At the HSE06 level, Hg substituting for Zn in Cd2Zn2Se3Te (C2) (1 in 8) shows a theoretical largest energy gap near the Fermi level of 1.585 eV and a theoretical energy separation between the highest filled and lowest empty states of 1.585 eV. According to DD-RSH-CAM, Ge substituting for O (4-fold site) in Sr3SiO5 (P4/ncc) (1 in 20) has a theoretical largest energy gap near the Fermi level of 3.822 eV and a theoretical energy separation between the highest filled and lowest empty states of 3.822 eV. At the OFR2 level, a neutral oxygen monovacancy (5-fold site) in monoclinic C<sub>2</sub>BiO<sub>3</sub> (C2/m) (supercell of 36 atoms) shows a theoretical largest energy gap near the Fermi level of 1.466 eV and a theoretical energy separation between the highest filled and lowest empty states of 1.466 eV. According to r2SCANh, Si substituting for O (next to 1 Ti) in BaTiO3 (Pm) (1 in 18) (remark: doubtful: the cell isn't fully relaxed) has a theoretical largest energy gap near the Fermi level of 1.542 eV and a theoretical energy separation between the highest filled and lowest empty states of 1.225 eV. As measured, BaTiO3 (P4mm) has a band gap of 3.3 eV (n-type). According to r2SCAN+D4, an arsenic dopant on a tellurium site (next to 4 Cd) in rhombohedral ZnHgCd<sub>4</sub>Te<sub>6</sub> (R3) (1 of 12 replaced) has a theoretical largest energy gap near the Fermi level of 0.845 eV and a theoretical energy separation between the highest filled and lowest empty states of 0.000 eV. According to HSE06, zircon (ZrSiO<sub>4</sub>) has a theoretical largest energy gap near the Fermi level of 6.467 eV and a theoretical energy separation between the highest filled and lowest empty states of 6.467 eV. Experimentally, ZrSiO4 (I41/amd) has a band gap of 6.5 eV (body-centred tetragonal, approximate). At the DD-r2SCANH level, Se substituting for O in MgAl2O4 spinel (Fd-3m) (12.5% Se) shows a theoretical largest energy gap near the Fermi level of 5.429 eV and a theoretical energy separation between the highest filled and lowest empty states of 5.429 eV. At the DSH level, orthorhombic SrCO<sub>3</sub> (Imm2) shows a theoretical largest energy gap near the Fermi level of 8.970 eV and a theoretical energy separation between the highest filled and lowest empty states of 8.970 eV. At the PBEsol+D3(BJ) level, cubic Hg<sub>3</sub>MgS<sub>4</sub> (P-43m) shows a theoretical largest energy gap near the Fermi level of 0.304 eV and a theoretical energy separation between the highest filled and lowest empty states of 0.304 eV. At the DD-r2SCANH level, a platinum dopant on a cadmium site in chalcopyrite CdSiP<sub>2</sub> (1 of 10 replaced) shows a theoretical largest energy gap near the Fermi level of 1.147 eV and a theoretical energy separation between the highest filled and lowest empty states of 1.147 eV. In experiments on undoped CdSiP2 (I-42d), the band gap is 2.2 eV. At the HSE06 level, a neutral sulfur monovacancy in orthorhombic Zn<sub>4</sub>STe<sub>3</sub> (Amm2) (supercell of 32 atoms) shows a theoretical largest energy gap near the Fermi level of 1.828 eV and a theoretical energy separation between the highest filled and lowest empty states of 1.828 eV. At the HSE06 level, an arsenic dopant on a tellurium site (site 5 of 7) in triclinic HgCd<sub>5</sub>MgTe<sub>7</sub> (P1) (1 of 14 replaced) shows a theoretical largest energy gap near the Fermi level of 1.307 eV and a theoretical energy separation between the highest filled and lowest empty states of 0.000 eV. According to r2SCAN+rVV10, cubic VAlO<sub>4</sub> (F-43m) has a theoretical largest energy gap near the Fermi level of 3.765 eV and a theoretical energy separation between the highest filled and lowest empty states of 3.765 eV. At the TASK level, trigonal Zr<sub>3</sub>S<sub>2</sub>Se<sub>4</sub> (P3m1) shows a theoretical largest energy gap near the Fermi level of 1.113 eV and a theoretical energy separation between the highest filled and lowest empty states of 1.113 eV. At the HSE06 level, a gold dopant on a mercury site in monoclinic HgAg<sub>2</sub>SiSe<sub>2</sub>Te<sub>2</sub> (C2) (1 of 4 replaced) shows a theoretical largest energy gap near the Fermi level of 0.725 eV and a theoretical energy separation between the highest filled and lowest empty states of 0.000 eV. At the PBEsol level, a niobium dopant on a titanium site in rhombohedral TiSi<sub>5</sub>C<sub>6</sub> (R3) (1 of 4 replaced) shows a theoretical largest energy gap near the Fermi level of 1.260 eV and a theoretical energy separation between the highest filled and lowest empty states of 0.000 eV. According to HSE06+D3(BJ), a chlorine dopant on a sulfur site (site 2 of 2) in orthorhombic SeS (P2<sub>1</sub>2<sub>1</sub>2<sub>1</sub>) (1 of 16 replaced) has a theoretical largest energy gap near the Fermi level of 1.535 eV, a theoretical energy separation between the highest filled and lowest empty states of 1.535 eV, a net μ<sub>spin</sub> per cell of 1 μ_B and a largest atomic spin magnetic moment of 0.431 μ_B. At the r2SCAN level, a mercury dopant on a silver site in tetragonal GaAgS<sub>2</sub> (1 of 8 replaced) shows a theoretical largest energy gap near the Fermi level of 1.129 eV and a theoretical energy separation between the highest filled and lowest empty states of 0.000 eV. In experiments on undoped GaAgS2 (I-42d), the band gap is 2.62 eV (298 K). According to SOGGA11, tetragonal Nb<sub>3</sub>Ba<sub>2</sub>CsO<sub>10</sub> (P4/mmm) has a theoretical largest energy gap near the Fermi level of 1.727 eV and a theoretical energy separation between the highest filled and lowest empty states of 1.727 eV. As measured, Nb3Ba2CsO10 (P4/mmm) has an optical gap of 3.25 eV (with about 10% of Ba₃Nb₅O₁₅ in the sample, at an unstated temperature, by diffuse reflectance, on a powder). According to HSE06+D3(BJ), a neutral S-on-Pt antisite in ZrPtSSe3 (Pm) (24-atom cell) has a theoretical largest energy gap near the Fermi level of 0.910 eV and a theoretical energy separation between the highest filled and lowest empty states of 0.910 eV. At the DD-PBE0 level, a silicon dopant on an oxygen site in ilmenite-type NbLiO<sub>3</sub> (R-3) (1 of 24 replaced) shows a theoretical largest energy gap near the Fermi level of 2.774 eV and a theoretical energy separation between the highest filled and lowest empty states of 2.441 eV. Measurements on undoped NbLiO3 (R3c) find a band gap of 4.19 eV (ultraviolet reflectivity). According to M05-2X, a neutral tantalum monovacancy in orthorhombic TaKO<sub>3</sub> (Cmmm) (supercell of 40 atoms) (remark: doubtful) has a theoretical largest energy gap near the Fermi level of 6.416 eV. In the lab, undoped TaKO3 (Pm-3m) shows a band gap of 3.6 eV (powder, diffuse reflectance absorption spectroscopy). According to LAK, monoclinic BiTeO<sub>4</sub> (Cc) has a theoretical largest energy gap near the Fermi level of 3.312 eV and a theoretical energy separation between the highest filled and lowest empty states of 3.312 eV. According to LDA, monoclinic ZnMgSSe (Pm) has a theoretical largest energy gap near the Fermi level of 1.722 eV and a theoretical energy separation between the highest filled and lowest empty states of 1.722 eV. According to HSE06, tetragonal Ga<sub>4</sub>InBAs<sub>6</sub> (P-4m2) has a theoretical largest energy gap near the Fermi level of 0.974 eV and a theoretical energy separation between the highest filled and lowest empty states of 0.974 eV. According to HSE06, a nitrogen dopant on a sulfur site (site 2 of 8) in monoclinic Zn<sub>2</sub>CdBeS<sub>4</sub> (Cm) (6.25% N doping) has a theoretical largest energy gap near the Fermi level of 2.864 eV and a theoretical energy separation between the highest filled and lowest empty states of 0.000 eV. According to DD-RSH-CAM, a neutral sulfur antisite on the selenium site in monoclinic Pb<sub>4</sub>S<sub>2</sub>SeTe (C2) (supercell of 32 atoms) has a theoretical largest energy gap near the Fermi level of 0.776 eV and a theoretical energy separation between the highest filled and lowest empty states of 0.776 eV. According to HSE06, a lead dopant on a copper site in orthorhombic CuScBaSe<sub>3</sub> (Cmcm) (25% Pb doping) has a theoretical largest energy gap near the Fermi level of 1.060 eV and a theoretical energy separation between the highest filled and lowest empty states of 0.000 eV. At the HSE06 level, a neutral cesium monovacancy in trigonal PdIrCs<sub>2</sub>O<sub>6</sub> (P-3m1) (supercell of 30 atoms) (remark: not the ground state) shows a theoretical largest energy gap near the Fermi level of 1.453 eV, a net μ<sub>spin</sub> per cell of 8 μ_B and a largest atomic spin magnetic moment of 1.239 μ_B. At the LAK level, rock-salt NaCl shows a theoretical largest energy gap near the Fermi level of 6.131 eV and a theoretical energy separation between the highest filled and lowest empty states of 6.131 eV. In experiments on NaCl (Fm-3m), the band gap is 8.5 eV (rock-salt, approximate). At the HISS level, an arsenic dopant on a phosphorus site (site 2 of 3) in rhombohedral Al<sub>4</sub>InN<sub>2</sub>P<sub>3</sub> (R3m) (4.76% As doping) (remark: doubtful: the cell isn't fully relaxed) shows a theoretical largest energy gap near the Fermi level of 0.993 eV and a theoretical energy separation between the highest filled and lowest empty states of 0.993 eV. At the PBEsol level, a neutral phosphorus monovacancy (site 5 of 7) in monoclinic Al<sub>2</sub>Ga<sub>6</sub>NP<sub>7</sub> (Pm) (supercell of 32 atoms) (remark: doubtful) shows a theoretical largest energy gap near the Fermi level of 0.298 eV.